Computed values

- rocksalt LuS: DFT (PBE) formation energy -1.8 eV per atom [experimental value: formation enthalpy = -416.6 kJ/mol (powder, 298 K, Knudsen effusion mass spectrometry with Gibbs-Duhem integration)]
- Ba3Zn6Si4TeO20 [C2/m]: DFT (r2SCAN) formation energy -2.5 eV per atom
- Th3Ni4 [Immm]: DFT (PBE) formation energy -0.5 eV per atom
- CaCd2TeO6 [Pc]: DFT (r2SCAN) formation energy -1.7 eV per atom
- Cs2SnBr2Cl4 [I4/mmm]: r²SCAN+rVV10 formation energy -1.7 eV per atom
- LuPdAl2 [Cmcm]: DFT (PBEsol) formation energy -0.8 eV per atom
- CaY2Se4 [R-3m]: HSE06+D3 formation energy -2.2 eV per atom
- ZrIn3 [I4/mmm]: r²SCAN+rVV10 formation energy -0.4 eV per atom
- AuPo [C2/m]: r²SCAN+rVV10 formation energy 0.0 eV per atom
- BiBO3 [R-3c]: DFT (r2SCAN) formation energy -2.0 eV per atom
- NdNiAl [Pnma]: DFT (PBEsol) formation energy -0.5 eV per atom
- Ca3SiO4I2 [P-1]: DFT (r2SCAN) formation energy -2.9 eV per atom
- TaOI2 [C2/m]: HSE06+D3 formation energy -1.4 eV per atom
- La2RuIr [I4/mmm]: r²SCAN+rVV10 formation energy -0.3 eV per atom
- Na5LuMo4O16 [I41/a]: DFT (r2SCAN) formation energy -2.4 eV per atom
- NpAuPb [F-43m]: DFT (PBE) formation energy 0.0 eV per atom
- Rh2GeSi [P21/m]: DFT (r2SCAN) formation energy -0.7 eV per atom
- RaPdP [P21/c]: DFT (PBEsol) formation energy -0.9 eV per atom
- Ag2U2O7 [Imma]: DFT (r2SCAN) formation energy -2.4 eV per atom
- Au2ZrCl6 [C2/m]: r²SCAN+rVV10 formation energy -1.3 eV per atom
- BaMo3P3 [P63/m]: DFT (PBE) formation energy -0.6 eV per atom
- YIrSb [Pnma]: DFT (r2SCAN) formation energy -1.0 eV per atom
- TlYO2Br2 [Pmmn]: r²SCAN+rVV10 formation energy -1.9 eV per atom
- Lu3O3SCl [R-3m]: r²SCAN+rVV10 formation energy -3.5 eV per atom